PET-OMAD-S (machine-learned potential) predicts that TiTaNbN$_3$ in P3m1 has an elastic tensor component C$_{44}$ of 187.6 GPa. PET-MAD-S 1.6 (machine-learned potential) gives HgZnSe2 in P3m1 an elastic tensor component C$_{44}$ of 16.69 GPa, a ν$_H$ of 0.337, a polycrystalline longitudinal elastic wave velocity v$_l$ of 3.387 km/s, a transverse elastic wave velocity in the polycrystal of 1.680 km/s and a Debye characteristic temperature from elastic data of 189.3 K. MACE-MPA-0 (machine-learned potential) gives ordered In$_{0.5}$Sc$_{0.5}$N in P3m1 an elastic tensor component C$_{44}$ of 83.74 GPa, a ν$_H$ of 0.250, a polycrystalline longitudinal elastic wave velocity v$_l$ of 6.927 km/s, a transverse elastic wave velocity in the polycrystal of 3.999 km/s and a Debye characteristic temperature from elastic data of 573.3 K. PET-OMat-S (machine-learned potential) predicts that Sn3S2Se in P-3m1 has an elastic tensor component C$_{44}$ of 41.11 GPa, a ν$_H$ of 0.304, a polycrystalline longitudinal elastic wave velocity v$_l$ of 3.989 km/s, a transverse elastic wave velocity in the polycrystal of 2.116 km/s and a Debye characteristic temperature from elastic data of 238.0 K. Stillinger-Weber (force field) predicts that Hg$_5$S$_2$Se$_2$Te in R3m has an elastic tensor component C$_{44}$ of 17.43 GPa. rigid-ion Morse (force field) gives SrMgO$_2$ in R$\bar{3}$m an elastic tensor component C$_{44}$ of 67.02 GPa, a ν$_H$ of 0.315, a polycrystalline longitudinal elastic wave velocity v$_l$ of 6.005 km/s, a transverse elastic wave velocity in the polycrystal of 3.122 km/s and a Debye characteristic temperature from elastic data of 442.9 K. Stillinger-Weber (force field) gives HgCdSTe in R3m an elastic tensor component C$_{44}$ of 20.10 GPa. PET-MAD-S 1.6 (machine-learned potential) predicts that CdAlS2F in P4/mmm has an elastic tensor component C$_{44}$ of 32.49 GPa. GGA-PBEsol predicts that CsRbO in F$\bar{4}$3m has an elastic tensor component C$_{44}$ of 0.41 GPa. MACE-MPA-0 (machine-learned potential) gives AuInS$_2$ in P3m1 an elastic tensor component C$_{44}$ of 2.49 GPa. EAM (force field) gives Ti$_2$CoCu in P4/mmm an elastic tensor component C$_{44}$ of 87.71 GPa, a ν$_H$ of 0.377, a polycrystalline longitudinal elastic wave velocity v$_l$ of 5.112 km/s, a transverse elastic wave velocity in the polycrystal of 2.269 km/s and a Debye characteristic temperature from elastic data of 313.0 K. SevenNet-l3i5 (machine-learned potential) gives Sn5Si7 in P3m1 an elastic tensor component C$_{44}$ of 23.98 GPa, a ν$_H$ of 0.304, an empirically estimated Vickers hardness of 3.976 GPa, a polycrystalline longitudinal elastic wave velocity v$_l$ of 4.748 km/s, a transverse elastic wave velocity in the polycrystal of 2.521 km/s and a Debye characteristic temperature from elastic data of 281.7 K. SevenNet-0 (machine-learned potential) predicts that Sr$_2$HfTaO$_6$ in P4/mmm has an elastic tensor component C$_{44}$ of 51.77 GPa, a ν$_H$ of 0.308, a polycrystalline longitudinal elastic wave velocity v$_l$ of 5.837 km/s, a transverse elastic wave velocity in the polycrystal of 3.072 km/s and a Debye characteristic temperature from elastic data of 425.9 K. MACE-MPA-0 (machine-learned potential) predicts that Pd$_2$Cu$_2$InGa in P$\bar{6}$m2 has an elastic tensor component C$_{44}$ of 19.40 GPa. Measurements on Ru (A3, P63/mmc) find a Debye temperature of 580 K. Measurements on Ru (hcp, P63/mmc) find a Poisson's ratio of 0.25 (298 K, annealed), a longitudinal speed of sound of 6530 m/s (293 K) and a transverse speed of sound of 3740 m/s. LDA predicts that face-centered cubic ruthenium has an elastic tensor component C$_{44}$ of 277.2 GPa, a ν$_H$ of 0.252, a polycrystalline longitudinal elastic wave velocity v$_l$ of 7.054 km/s, a transverse elastic wave velocity in the polycrystal of 4.059 km/s and a Debye characteristic temperature from elastic data of 569.5 K. SevenNet-0 (machine-learned potential) predicts that ordered SnSe$_{0.5}$Te$_{0.5}$ in R$\bar{3}$m has an elastic tensor component C$_{44}$ of 35.34 GPa, a ν$_H$ of 0.290, a polycrystalline longitudinal elastic wave velocity v$_l$ of 3.175 km/s, a transverse elastic wave velocity in the polycrystal of 1.726 km/s and a Debye characteristic temperature from elastic data of 184.1 K. PET-MAD-S 1.6 (machine-learned potential) predicts that ordered Ga$_{0.5}$Al$_{0.5}$As in P3m1 has an elastic tensor component C$_{44}$ of 32.36 GPa, a ν$_H$ of 0.251, an empirically estimated Vickers hardness of 6.039 GPa, a polycrystalline longitudinal elastic wave velocity v$_l$ of 5.190 km/s, a transverse elastic wave velocity in the polycrystal of 2.991 km/s and a Debye characteristic temperature from elastic data of 348.2 K. MACE-MPA-0 (machine-learned potential) gives Ta$_3$Nb$_2$VN$_6$ in P3 an elastic tensor component C$_{44}$ of 74.08 GPa, a ν$_H$ of 0.357, a polycrystalline longitudinal elastic wave velocity v$_l$ of 5.827 km/s, a transverse elastic wave velocity in the polycrystal of 2.749 km/s and a Debye characteristic temperature from elastic data of 414.1 K. MACE-MPA-0 (machine-learned potential) gives ordered Ti$_{0.5}$Zr$_{0.5}$C in P4/mmm an elastic tensor component C$_{44}$ of 165.7 GPa, a ν$_H$ of 0.206, a polycrystalline longitudinal elastic wave velocity v$_l$ of 9.055 km/s, a transverse elastic wave velocity in the polycrystal of 5.510 km/s and a Debye characteristic temperature from elastic data of 793.3 K. Experimentally, HfN (Fm-3m) has a C44 of 150 GPa (295 K, neutron scattering), a Poisson's ratio of 0.25 (cubic) and a Debye temperature of 421 K (B1, calorimetric, computed per mole of metal atoms, not per mole of all atoms, low-temperature specific heat). GGA-PBE predicts that B1 hafnium nitride has an elastic tensor component C$_{44}$ of 116.6 GPa, a ν$_H$ of 0.258, a polycrystalline longitudinal elastic wave velocity v$_l$ of 5.922 km/s, a transverse elastic wave velocity in the polycrystal of 3.382 km/s and a Debye characteristic temperature from elastic data of 493.5 K. SevenNet-0 (machine-learned potential) gives Mg$_2$TiSiO$_6$ in R3 an elastic tensor component C$_{44}$ of 70.99 GPa, a ν$_H$ of 0.287, a polycrystalline longitudinal elastic wave velocity v$_l$ of 8.635 km/s, a transverse elastic wave velocity in the polycrystal of 4.718 km/s and a Debye characteristic temperature from elastic data of 732.5 K. MACE-MPA-0+D3(BJ) (machine-learned potential) predicts that MgZnSi$_2$O$_6$ in R3 has an elastic tensor component C$_{44}$ of 66.59 GPa, a ν$_H$ of 0.284, a polycrystalline longitudinal elastic wave velocity v$_l$ of 8.578 km/s, a transverse elastic wave velocity in the polycrystal of 4.712 km/s and a Debye characteristic temperature from elastic data of 752.7 K. Experiment gives Si (Fd-3m) a Poisson's ratio of 0.23 (substrate, approximate), a Vickers hardness of 12 GPa, a longitudinal speed of sound of 9 km/s (293 K), a transverse speed of sound of 5.35 km/s (298 K, isotropic average from elastic moduli) and a Debye temperature of 640 K. MACE-MPA-0 (machine-learned potential) gives hexagonal diamond silicon an elastic tensor component C$_{44}$ of 43.54 GPa, a ν$_H$ of 0.245, an empirically estimated Vickers hardness of 8.021 GPa, a polycrystalline longitudinal elastic wave velocity v$_l$ of 8.328 km/s, a transverse elastic wave velocity in the polycrystal of 4.840 km/s and a Debye characteristic temperature from elastic data of 583.5 K. Experimentally, W (Im-3m) has a C44 of 151 GPa (bcc, single crystal, 298 K), a Poisson's ratio of 0.28 (polycrystal, 295 K), a longitudinal speed of sound of 5410 m/s, a transverse speed of sound of 2.89 km/s (ultrasonic) and a Debye temperature of 310 K (approximate value). r²SCAN predicts that W in Im-3m has an elastic tensor component C$_{44}$ of 147.1 GPa, a ν$_H$ of 0.293, a polycrystalline longitudinal elastic wave velocity v$_l$ of 5.290 km/s, a transverse elastic wave velocity in the polycrystal of 2.860 km/s and a Debye characteristic temperature from elastic data of 379.4 K. PET-OMat-S (machine-learned potential) gives Pt2FeCr in P4/mmm an elastic tensor component C$_{44}$ of 170.6 GPa, a maximum zone-centre phonon frequency ω$_{max}$ of the modelled cell of 293.0 cm^-1, a ν$_H$ of 0.172, a polycrystalline longitudinal elastic wave velocity v$_l$ of 4.746 km/s, a transverse elastic wave velocity in the polycrystal of 2.988 km/s and a Debye characteristic temperature from elastic data of 413.1 K. PET-OMAD-S (machine-learned potential) predicts that zinc silicon nitride (ZnSiN$_2$) in P3m1 has an elastic tensor component C$_{44}$ of 72.80 GPa, a ν$_H$ of 0.279, a polycrystalline longitudinal elastic wave velocity v$_l$ of 7.986 km/s, a transverse elastic wave velocity in the polycrystal of 4.420 km/s and a Debye characteristic temperature from elastic data of 670.4 K. Stillinger-Weber (force field) predicts that Hg3S2Se in P3m1 has an elastic tensor component C$_{44}$ of 20.00 GPa, a ν$_H$ of 0.341, a polycrystalline longitudinal elastic wave velocity v$_l$ of 3.410 km/s, a transverse elastic wave velocity in the polycrystal of 1.675 km/s and a Debye characteristic temperature from elastic data of 188.9 K. LDA gives Ge2SSe in R-3m an elastic tensor component C$_{44}$ of 77.32 GPa, a ν$_H$ of 0.209, a polycrystalline longitudinal elastic wave velocity v$_l$ of 5.221 km/s, a transverse elastic wave velocity in the polycrystal of 3.167 km/s and a Debye characteristic temperature from elastic data of 384.4 K. PET-OMat-S (machine-learned potential) gives Si$_3$P$_4$ in P6$_3$/m an elastic tensor component C$_{44}$ of 33.90 GPa, a ν$_H$ of 0.321, a polycrystalline longitudinal elastic wave velocity v$_l$ of 7.184 km/s, a transverse elastic wave velocity in the polycrystal of 3.686 km/s and a Debye characteristic temperature from elastic data of 440.1 K. SevenNet-l3i5 (machine-learned potential) predicts that AgCdN in P$\bar{6}$m2 has an elastic tensor component C$_{44}$ of 11.70 GPa. PET-OMat-S (machine-learned potential) predicts that SnSi5 in I-4m2 has an elastic tensor component C$_{44}$ of 56.64 GPa. PET-OMat-S (machine-learned potential) gives In$_3$PAs$_2$ in I$\bar{4}$m2 an elastic tensor component C$_{44}$ of 36.25 GPa, a ν$_H$ of 0.272, an empirically estimated Vickers hardness of 4.165 GPa, a polycrystalline longitudinal elastic wave velocity v$_l$ of 4.160 km/s, a transverse elastic wave velocity in the polycrystal of 2.328 km/s and a Debye characteristic temperature from elastic data of 252.4 K.